Computed values

hafnium titanate (HfTiO₄) (space group P4̄m2); SevenNet-l3i5 (machine-learned potential); formation energy -3.16 eV/atom; vs measured: HfTiO4 (orthorhombic alpha-PbO2 type, disordered, Pbcn): formation enthalpy = -2034 kJ/mol (powder, 298 K, oxide-melt solution calorimetry with tabulated oxide enthalpies)
Rh₂AuGe (rhodium gold germanide) (space group Fm3̄m); PBEsol+SOC; volume 14.6 Å³/atom
intermetallic Mn₂Co₅Pt (space group P4mm); MS-PBEl; net magnetic moment 2.04 μB/atom
CaBa₃Te₂Se₂ (space group Pm); GGA-PBEsol; energy relative to the Cmmm order -38.65 meV/atom
In₂Ga₃P₅ (indium gallium phosphide) (space group Cm); r2SCAN meta-GGA; mean electron effective mass 0.11 m_e
intermetallic CoPtPd₂ (space group Pmmm); EAM (force field); bulk modulus 245 GPa
KMg₂F₅ (potassium magnesium fluoride) (space group Immm); HSE06+BSE; binding energy of the lowest direct exciton 1.473 eV; energy of the lowest bright exciton 7.384 eV; refractive index at 589 nm with excitons 1.448
Zn₅STe₄ (space group Imm2); PET-OMat-S+D3(BJ) (machine-learned potential); formation energy -0.46 eV/atom
matlockite-type CaFCl, -1.2% biaxial strain in the (001) plane; HSE06 hybrid DFT (remark: without LO-TO splitting); highest zone-center phonon frequency 348 cm-1
Mg₆MnO₈ (magnesium manganese oxide) (space group Fm3̄m); GGA-PBEsol (remark: doubtful); hole mass (harmonic mean over directions) 5.639 m_e
intermetallic BeTiIrGa (space group F4̄3m); DFT-LDA (remark: doubtful: it includes the strain energy of another functional's geometry); formation energy -0.51 eV/atom
C2H4FNO (space group P-1); mBEEF (remark: doubtful: it includes the strain energy of another functional's geometry); formation energy -0.68 eV/atom
Ti₆Cd₂P (titanium cadmium phosphide) (space group P6̄2m); r2SCAN meta-GGA; formation energy -0.32 eV/atom
CdAuF₅ (cadmium gold fluoride) (space group P1̄), -0.75% biaxial strain in the (001) plane; HSE06 hybrid DFT; calculated smallest direct gap 4.561 eV
Fe3Ir4Si (space group I4/mmm); PBEsol+SOC (remark: not the ground state); density of states within about 0.2 eV of the Fermi level 1.135 states/eV per atom; largest spin moment on one atom 2.612 μB; largest orbital moment on one atom, in size 0.080 μB
LiLuH₄ (lithium lutetium hydride) (space group I4₁/a); GGA-PBEsol; formation energy -0.50 eV/atom
B₇N₂P₅ (space group I4̄m2); SG4; calculated smallest direct gap 0.291 eV
Bi₂Sr₅OTe (space group P4/mmm), at 3 GPa; GGA-PBEsol; volume 30.3 Å³/atom
PtVSe₂Te₂, freestanding sheet, on the lattice of TaPtSe2Te2; GGA-PBEsol; density of states within about 0.2 eV of the Fermi level 0.527 states/eV per atom; spin polarisation near the Fermi level 46.99 %; largest spin moment on one atom 0.819 μB
MgCdS2 (space group Cm); PET-OMat-S (machine-learned potential); volume 24.6 Å³/atom
H4SnNCl3 (space group R3); r2SCAN+rVV10; lattice constant a 7.287 Å; lattice constant c 11.25 Å; density 2.341 g/cm³; mean distance to the nearest neighbour 1.606 Å
intermetallic TaRhAl₅ (space group P4/mmm); HSE06 hybrid DFT; density of states within about 0.2 eV of the Fermi level 0.315 states/eV per atom
TiHfGe₂O₈ (space group C2/m); revTPSS (remark: doubtful: it includes the strain energy of another functional's geometry); formation energy -2.43 eV/atom
intermetallic La₃Ni₄Ga₂ (space group C2/m), +1.6% biaxial strain in the (100) plane; r2SCAN meta-GGA; volume 19.7 Å³/atom; vs measured: unstrained La3Ni4Ga2 (C2/m): volume = 19.89 Å³/atom (diffraction)